Computed values

| crystal | space group | case | lab value | functional | remark | highest phonon wavenumber at q = 0 (without LO–TO splitting) [cm-1] |
|---|---|---|---|---|---|---|
| ordered Hf0.5Zr0.5O2 | P-4m2 | at 12 GPa | - | PBEsol | without LO-TO splitting | 702 |
| 1T-SnSe2 | P-3m1 | +2.4% (0001) biaxial strain, out-of-plane dimension fixed | - | PBE+D3(BJ) | without LO-TO splitting | 230 |
| TlI | - | ultrathin sheet | - | LDA | without LO-TO splitting | 94 |
| ordered HgS0.5Te0.5 | P3m1 | same cell size and shape as Cd2STe | - | MACE-MPA-0 (machine-learned potential) | without LO-TO splitting | 205 |
| NaSb | P4/mmm | - | - | MACE-MPA-0 (machine-learned potential) | without LO-TO splitting | 163 |
| Ge5Si | P3m1 | biaxially strained by +2.25% in the (11-20) plane | - | Tersoff (force field) | without LO-TO splitting | 413 |
| AlNiLa2O6 | C2/m | - | - | MACE-MPA-0 (machine-learned potential) | without LO-TO splitting | 564 |
| ordered Mg0.5Cd0.25Zn0.25S | Cm | - | - | MACE-MPA-0 (machine-learned potential) | without LO-TO splitting | 333 |
| BN | - | ultrathin sheet, in-plane εxx = εyy = +0.75% | - | MACE-MPA-0 (machine-learned potential) | without LO-TO splitting | 730 |
| TiN | - | uniaxial [001] strain of -2% | - | PBE+D3(BJ)-ATM | without LO-TO splitting | 594 |
| SbNbO4 | P-1 | on the lattice of AsNbO4 | - | PBEsol | without LO-TO splitting | 884 |
| In2PAs | P-4m2 | - | - | PBEsol | without LO-TO splitting | 311 |
| ordered PbTe0.5S0.5 | P4/mmm | - | - | PBE | without LO-TO splitting | 85 |
| ZrGeO4 | I-4m2 | at 2 GPa | ZrGeO4 (I41/a) at ambient pressure: highest zone-centre phonon = 802 cm⁻¹ (powder, Raman spectroscopy) | PBEsol | without LO-TO splitting | 730 |
| MgZnO2 | P3m1 | +2.4% biaxial strain in the (0001) plane, other dimensions held | - | PET-OMat-S+D3(BJ) (machine-learned potential) | without LO-TO splitting | 498 |
| cubic BiRbO3 | - | same cell size and shape as CsBiO3 | - | BLYP | without LO-TO splitting | 300 |
| WSSe | - | ultrathin sheet | - | GFN1-xTB (tight binding) | without LO-TO splitting | 422 |
| Cs2PbSnCl6 | P4/mmm | - | - | PET-OMat-S (machine-learned potential) | without LO-TO splitting | 226 |
| ordered AlP0.5As0.5 | R3m | - | - | PET-OMat-S+D3(BJ) (machine-learned potential) | without LO-TO splitting | 449 |
| AuAl | R-3m | - | - | PBE | without LO-TO splitting | 229 |
| NiRuGe2 | P4/mmm | - | - | PBE | without LO-TO splitting | 245 |
| GaP | F-43m | on the lattice of InP | unstrained GaP (zincblende, F-43m): highest zone-centre phonon = 365 cm⁻¹ (quoted experimental phonon frequency) | GFN1-xTB (tight binding) | without LO-TO splitting | 223 |
| InMn3Ti3P | Amm2 | - | - | PET-OMat-S (machine-learned potential) | without LO-TO splitting | 383 |
| GeSi4C5 | R3m | - | - | GFN1-xTB (tight binding) | without LO-TO splitting | 770 |
| SnTiPb2O6 | P4/mmm | - | - | MACE-MPA-0+D3(BJ) (machine-learned potential) | without LO-TO splitting | 752 |
| GaN | - | - | highest zone-centre phonon = 692 cm⁻¹ (300 K, inelastic x-ray scattering) | r2SCAN | without LO-TO splitting | 697 |
| In2Ga2SeTe3 | Fmm2 | - | - | SevenNet-l3i5 (machine-learned potential) | without LO-TO splitting | 227 |
| Sc3AlN4 | Pm-3m | - | - | LDA | without LO-TO splitting | 572 |
| NiFe4 | R-3m | - | - | SevenNet-0 (machine-learned potential) | without LO-TO splitting | 431 |
| RbN2 | I4/mmm | +1.5% biaxial strain in the (100) plane, other dimensions held | - | r2SCAN | without LO-TO splitting | 1995 |
| Si5C3 | P-43m | biaxially strained by -3% in the (001) plane | - | PET-OMat-S (machine-learned potential) | without LO-TO splitting | 716 |
| wurtzite BP | - | +1% (0001) biaxial strain, out-of-plane dimension fixed | unstrained BP (zinc blende, F-43m): highest zone-centre phonon = 794 cm⁻¹ (300 K, Raman scattering) | PET-OMat-S (machine-learned potential) | without LO-TO splitting | 782 |